First-principles data

1. Au3SF2 (Immm), +2.4% uniaxial strain along [100], other dimensions held: vdW-DF3-opt1 calculated energy gap 0.00 eV
2. CdAlSbSe (R3m, no. 160): DFT-HSE06 calculated Eg^dir 1.232 eV
3. In3BAsSb3 (R3m, no. 160): MACE-MPA-0 (machine-learned potential) C44 15.55 GPa, Hill-averaged Poisson ratio 0.343, estimated Vickers hardness (empirical correlation) 2.582 GPa, speed of sound (longitudinal, polycrystalline) 3.613 km s⁻¹, transverse wave speed cT in a polycrystalline solid 1.765 km s⁻¹, ΘD (elastic) 189.8 K
4. Co2NiSn4 (R-3m): MACE-MPA-0 (machine-learned potential) (remark: without LO-TO splitting) top zone-centre optical mode 205 cm^-1
5. Pd5SnSe2 (palladium tin selenide) (I4/mmm, no. 139): HSE06+D3(BJ) volume per atom 16.6 Å³/atom
6. hexagonal PtSn, under biaxial strain of +0.75% in the (0001) plane: SG4 (remark: without LO-TO splitting) top zone-centre optical mode 195 cm^-1
7. AlPGeS (P3m1), on the lattice of AlPSiS: r2SCAN+D3(BJ) calculated Eg^dir 2.299 eV
8. YScAlN3 (P3m1), +2% uniaxial strain along [0001]: vdW-DF-cx direction-averaged hole mass mh (harmonic mean) 0.428 m0
9. NaMg2InS4 (sodium magnesium indium sulfide) (I-42m, no. 121): DFT-r2SCAN E_f -1.36 eV atom⁻¹
10. ScAl4P5 (scandium aluminum phosphide) (I-4, no. 82): B1WC volume per atom 21.2 Å³/atom
11. AuZn2Ga intermetallic (P4/mmm, no. 123): DFT-PBEsol volume per atom 15.6 Å³/atom
12. Ag2PbCl4 (silver lead chloride) (C2/m, no. 12), lattice parameters set to Ag2PbBr4 values: DFT-r2SCAN mean nearest-neighbor separation 2.656 Å, average distance from the Cl site to its first coordination shell 2.774 Å
13. Ta2AlCo5 intermetallic (C222, no. 21), uniaxial [100] strain of -1.2%: DFT-r2SCAN longest Al–neighbour distance in the first coordination sphere 2.758 Å, strain averaged over the two transverse directions 0.269 %
14. ScIn2N3 (scandium indium nitride) (P-3m1, no. 164): PET-OMat-S+D3(BJ) (machine-learned potential) arithmetic mean of the Voigt and Reuss shear moduli 104.0 GPa, Young's modulus E in the Hill approximation 261.9 GPa, C11 343.4 GPa, C12 112.3 GPa, C13 98.03 GPa, C33 331.1 GPa
15. Ga2TeSe2 (Cm, no. 8): r2SCAN+D3(BJ) electron effective mass m* 0.26 m0
16. Rb2LiTcO4 (rubidium lithium technetium oxide) (I-4, no. 82): r2SCAN+D3(BJ) volume per atom 16.3 Å³/atom
17. stannite Cu2MnSnS4 (I-42m, no. 121), under biaxial strain of +1.5% in the (110) plane: AM05 density of electronic states g(E) within roughly 0.2 eV on either side of the Fermi level 0.081 states/eV per atom, electron spin polarization in an energy window around EF 33.00 %, largest on-site spin moment 4.157 μ_B, energy difference ΔE with respect to the unstrained lattice 3.282 meV/atom, mean in-plane normal stress in the tension-positive convention 1.748 GPa [measured: unstrained Cu2MnSnS4 (I-42m): ordered moment 4.28 μB (single crystal, for Mn, 2 K, single-crystal neutron diffraction)]
18. SnMo2CGe2 (I-4m2, no. 119): DFT-r2SCAN (remark: without LO-TO splitting) top zone-centre optical mode 628 cm^-1
19. Al2AsSb (R3m): PET-OMAD-S (machine-learned potential) arithmetic mean of the Voigt and Reuss shear moduli 31.27 GPa, Young's modulus E in the Hill approximation 79.23 GPa, C11 102.3 GPa, C12 33.63 GPa, C13 31.58 GPa, C33 112.2 GPa
20. CaIrSn intermetallic (P4/nmm, no. 129), under biaxial strain of +3% in the (001) plane: DFT-r2SCAN min. optical phonon freq. at Γ (imag. as negative) 77.22 cm^-1
21. CaZnO2 (Cmcm): DFT-PBEsol electron effective mass m* 0.35 m0
22. BaSI (Immm, no. 71): MVS electron effective mass m* 0.81 m0
23. GaBNP (P3m1, no. 156): DFT-r2SCAN density of electronic states g(E) within roughly 0.2 eV on either side of the Fermi level 0.110 states/eV per atom
24. Mo2P3 (P-6m2), +1.5% biaxial strain in the (0001) plane: OFR2 volume per atom 15.8 Å³/atom
25. CdMgSSe (P3m1, no. 156): DFT-r2SCAN (remark: without LO-TO splitting) top zone-centre optical mode 370 cm^-1
26. AgCu2Sn intermetallic (Ama2, no. 40): DFT-PBEsol density of electronic states g(E) within roughly 0.2 eV on either side of the Fermi level 0.264 states/eV per atom, arithmetic mean of the Voigt and Reuss shear moduli 34.28 GPa, Young's modulus E in the Hill approximation 93.49 GPa, Hill-averaged Poisson ratio 0.363, speed of sound (longitudinal, polycrystalline) 4.097 km s⁻¹, transverse wave speed cT in a polycrystalline solid 1.897 km s⁻¹
27. Zr2O (zirconium oxide) (P-31m, no. 162): DFT-r2SCAN a-axis lattice constant 5.629 Å, cell parameter along the c axis 5.210 Å, mass density 6.914 g/cm3, mean nearest-neighbor separation 2.278 Å
28. BSe (R-3m, no. 166), (0001) biaxial strain, ε∥ = +2%, ε⊥ = 0: r2SCAN+D3(BJ) mean nearest-neighbor separation 1.899 Å, shortest Se–neighbor distance in the first coordination shell 2.118 Å, longest Se–neighbour distance in the first coordination sphere 2.118 Å
29. CaLa2Ga3 intermetallic (P4/mmm, no. 123), uniaxial [001] strain of +2.4%: sX-LDA calculated energy gap 0.00 eV
30. Sc2TeSe3 (P1): DFT-PBEsol volume per atom 24.7 Å³/atom
31. cubic Nb3Sn, uniaxial [111] strain of +2%: DFT-PBEsol (remark: without LO-TO splitting) top zone-centre optical mode 214 cm^-1
32. L21 ScCu2Al: PET-OMat-S (machine-learned potential) volume per atom 14.9 Å³/atom